Q: What does r2SCAN meta-GGA give for Ni4Pd3Pt [I4/mmm]?
A: The formation energy per atom is -0.01 eV per atom.

Q: What does r2SCAN meta-GGA give for V6CrRh [Cmmm]?
A: The formation energy per atom is -0.18 eV per atom.

Task: estimate the r2SCAN+rVV10 result for Y4Ni3Bi8 [P-4m2].
Answer: formation energy per atom -0.57 eV per atom

Q: What does r2SCAN meta-GGA give for LiCrZrS4 [Imma]?
A: The formation energy per atom is -1.50 eV per atom.

Task: estimate the r2SCAN+rVV10 result for C7H10O6 [P21].
Answer: formation energy per atom -0.59 eV per atom

Q: What does r2SCAN meta-GGA give for Sc2MgPd4Al [P4/mmm]?
A: The formation energy per atom is -0.90 eV per atom.

Experiment gives EuI2 (P21/c) a formation enthalpy of -574.6 kJ/mol (298 K, Knudsen effusion).
Task: estimate the r2SCAN+rVV10 result for EuI2 [Pnma].
Answer: formation energy per atom -1.86 eV per atom

Task: estimate the r2SCAN meta-GGA result for Hf4RhZn3 [P4/mmm].
Answer: formation energy per atom -0.39 eV per atom